First-principles data

| Compound | Space group | System | lab value | Method | Remark | Result |
|---|---|---|---|---|---|---|
| Sr2Ag2ZrSe4S | Cm | - | - | BLYP | doubtful: it includes the strain energy of another functional's geometry | ΔEf -1.4 eV atom⁻¹ |
| Cd3Zn3S4Se2 (100) | C2 | slab thickness = 18.1 Å | - | HSE06 | - | avg. NN distance rNN 2.405 angstrom; slab thickness d between the centres of the outermost atoms 16.90 angstrom; shortest interatomic distance 2.272 angstrom |
| CoNi4 (001) | I4/m | slab thickness = 3.5 Å | - | HSE06 | doubtful: the cells may be in different spin or electronic states, so their differences needn't come from the stated change | electronic DOS in a window of about ±0.2 eV centered on the Fermi energy 0.198 states/eV per atom; spin polarisation in the vicinity of the Fermi level 27.53 %; maximum atom-resolved spin moment 1.911 Bohr magnetons |
| Cu5Si | P-62m | - | - | PBEsol | - | softest optical mode frequency at q = 0 (negative if unstable) 124.6 cm-1 |
| BaAu6Si8 | R-3 | Ga_Si (6-fold site), substitution level 1/16 | - | rev-vdW-DF2 | doubtful: it includes the strain energy of another functional's geometry | energy of substitution 0.1 eV |
| KCuTe | P63/mmc | - | - | mBEEF | doubtful: it includes the strain energy of another functional's geometry | ΔEf -0.7 eV atom⁻¹ |
| In3GaPSb3 | R3m | neutral Ga_i, supercell size: 32 atoms | - | r²SCAN | doubtful: the result may have an error that comes from the set-up or the analysis | largest displacement magnitude among host-lattice atoms 2.648 angstrom |
| A15 Nb3Si | Pm-3n | Ni substituting for Nb, 1 in 24 | - | r²SCAN | - | energy of substitution 0.0 eV |
| Y2Pt3PdGa2 | P3m1 | - | - | r²SCAN | - | electronic DOS in a window of about ±0.4 eV centered on the Fermi energy 0.470 states/eV per atom |
| Y10Ga3Bi3 | P-62m | Lu_Y (next to 3 Bi, 2 Ga and 10 Y), substitution level 1/20 | - | SOGGA11 | doubtful: it includes the strain energy of another functional's geometry | energy of substitution 0.3 eV |
| NaNiSO4F | C2/c | neutral V_Na, supercell size: 32 atoms | - | r²SCAN | not the ground state | total spin magnetic moment of the cell 7 Bohr magnetons; maximum atom-resolved spin moment 1.625 Bohr magnetons |
| Ti5Pt3 | P63/mcm | neutral V_Ti (15-fold site), supercell size: 32 atoms | - | r²SCAN | - | average outward breathing displacement of the defect's nearest neighbours -0.011 angstrom; largest displacement magnitude among host-lattice atoms 0.086 angstrom |
| Fe2CoNi4 | I4/mmm | - | - | PBEsol | doubtful: a reported test of magnetic order or of stability may not show what is said of it | maximum atom-resolved spin moment 2.445 Bohr magnetons |
| Ti4MoC5 | R-3m | Zr_Ti (site 1 of 2), dopant: Zr, 25% | - | HSE06 | - | electronic DOS in a window of about ±0.4 eV centered on the Fermi energy 0.187 states/eV per atom |
| Sr4Mg4Ga3Sn | Pm | - | - | PBEsol | - | ΔEf -0.4 eV atom⁻¹ |
| Hf2NbAl (010) | Cmcm | slab thickness = 14.8 Å | - | PBEsol | - | specific surface energy 2.2 J/m2 |
| BaMnIn3 | Pm-3m | - | - | r²SCAN | - | unit cell dimension a 5.185 angstrom; density ρ 6.395 g/cm³; avg. NN distance rNN 2.807 angstrom; average nearest-neighbor distance around In (CN = 2) 2.592 angstrom |
| WMo2VTe8 | P3m1 | neutral Vac_Te (site 4 of 8), supercell size: 36 atoms | - | HSEsol | - | calculated maximum gap around the Fermi energy 0.339 eV; calculated HOMO-LUMO gap 0.339 eV; total spin magnetic moment of the cell 5 Bohr magnetons; maximum atom-resolved spin moment 1.466 Bohr magnetons |
| MnAlSi (001) | P4/nmm | slab thickness = 22.8 Å | - | v2-sregTM | - | calculated bandgap energy 0.0 eV |
| Hf3Au4 | I4/mmm | - | - | HSE06 | - | calculated bandgap energy 0.0 eV |
| β-MgMoO4 | - | Te_Mg (site 2 of 2), substitution level 1/8 | undoped MgMoO4 (C2/m): band gap = 4.97 eV (single crystal, optical absorption edge) | DD-RSH-CAM | - | calculated maximum gap around the Fermi energy 3.540 eV; calculated HOMO-LUMO gap 2.638 eV |
| AgAuSn (110) | F-43m | slab thickness = 6.8 Å | - | rVV10 | doubtful: it includes the strain energy of another functional's geometry | specific surface energy 0.8 J/m2 |
| Tm2Au2In | P4/mbm | - | - | PBEsol | - | magnetic moment per atom 0.5 μB per atom |
| FePd2Au | P4/mmm | neutral O interstitial, 32-atom cell | - | HISS | - | total spin magnetic moment of the cell 31.29 Bohr magnetons; maximum atom-resolved spin moment 3.525 Bohr magnetons |